1. TeS (P212121), neutral S-on-Te antisite (site 2 of 2), 32-atom cell, S-rich: r²SCAN+rVV10 (remark: doubtful: it includes the strain energy of another functional's geometry) E_f -0.1 eV
2. CrCsSe₂ (R3̄m): hybrid DFT (HSE06) mh* (harmonic average over directions) 0.571 mₑ, highest spin magnetic moment among all atomic sites 3.251 μB
3. AlFe₃Y₂ (P6₃/mmc), neutral antisite Y on the Fe sublattice (YFe), 36-atom cell, from the pure elements: DFT-PBEsol E_f 1.8 eV
4. TaSn2 (I4/mcm): DFT (r2SCAN) a 6.944 Å, lattice parameter c 5.546 Å
5. Fe2Bi5O12 (P-1): DFT-PBEsol (remark: not the ground state; doubtful: it relaxed to a cell whose proportions differ from the given one's by over 8%) average DOS within approximately ±0.4 eV of the Fermi level 0.293 states/eV per atom, near-EF spin polarization -31.50 %, highest spin magnetic moment among all atomic sites 1.789 μB
6. Mo₅Ta₄ (110) (I4/mmm), 20.3 Å film: hybrid DFT (HSE06) average DOS within approximately ±0.2 eV of the Fermi level 0.572 states/eV per atom
7. CsCl-type FeCo, Sc at the Co position (ScCo), 6.25% Sc: vdW-DF2 average DOS within approximately ±0.4 eV of the Fermi level 0.973 states/eV per atom, near-EF spin polarization -66.48 %, total spin moment ms of the cell 67.21 μB, highest spin magnetic moment among all atomic sites 2.719 μB
8. CuAgEuGe₂ (F222): hybrid DFT (HSE06) volume 20 Å^3/atom
9. YPd9In2 (P4/mmm), Ni substituting for Pd (site 4 of 4), 1 in 18: SOGGA (remark: doubtful: it includes the strain energy of another functional's geometry) energy of substitution 0.8 eV
10. In₆Pd (P4/mmm), neutral antisite Pd on the In sublattice (PdIn) (site 3 of 3), 28-atom cell, Pd-rich: r²SCAN+D3(BJ)-ATM+SOC (remark: doubtful: it includes the strain energy of another functional's geometry) E_f -0.7 eV
11. tungsten diarsenide (010) (C2/m), 4.9 Å film: DFT (r2SCAN) average DOS within approximately ±0.2 eV of the Fermi level 0.434 states/eV per atom
12. CoPt2Ni3 (Cm): MACE-MPA-0 (machine-learned potential) compression modulus 217 GPa
13. CaOCl, two-dimensional structure: hybrid DFT (HSE06) calculated width of the largest electronic gap close to EF 5.252 eV, calculated energy separation between the highest filled and lowest empty states 5.252 eV
14. KGeTe3 (P-1), (001) surface, 6.5 Å film: hybrid DFT (HSE06) surface energy per unit area 0.3 J/m^2
15. Hf3GaN (Cmcm): DFT-PBEsol elastic Debye temperature θD 371.7 K
16. Al₃Zr₅ (Fmmm): MACE-MPA-0 (machine-learned potential) formation energy -0.3 eV per atom [measured: Al3Zr5 (I4/mcm): formation enthalpy = -384 kJ/mol, or -0.4975 eV/atom (Knudsen effusion)]
17. YCu4Ga8 (C2/m), neutral Ga-on-Cu antisite, 26-atom cell: DFT (r2SCAN) average outward displacement of the defect's nearest neighbors 0.066 Å, largest displacement of a host atom 0.116 Å
18. Au₂CsP (010) (Cmcm), 14.4 Å film: DFT-PBEsol surface energy per unit area 0.2 J/m^2
19. aluminium sulfide (I4₁md), neutral Al vacancy (VAl), 40-atom cell: hybrid DFT (HSE06) average outward displacement of the defect's nearest neighbors -0.400 Å, largest displacement of a host atom 1.040 Å
20. PtSnZr₂Se₈ (P3m1), neutral O interstitial (Oᵢ), 36-atom cell, from the pure elements: MACE-MPA-0 (machine-learned potential) (remark: doubtful: it includes the strain energy of another functional's geometry) E_f -1.9 eV
21. Sc4CuTe (P21/m), S substituting for Te, 1 in 4: DFT (r2SCAN) energy of substitution -0.7 eV
22. Al₂GaInB₂Sb₆ (P1): DFT-PBEsol mixing energy relative to GaAlBSb₃ and InAlBSb₃ in the Cm structure 1.581 meV/atom
23. ZnTi₂Ge₃ (010) (Amm2), 9.1 Å film: DFT (LDA) average DOS within approximately ±0.2 eV of the Fermi level 0.827 states/eV per atom
24. CdZnHgMgS₄ (Cm): PET-OMat-S (machine-learned potential) formation energy -0.7 eV per atom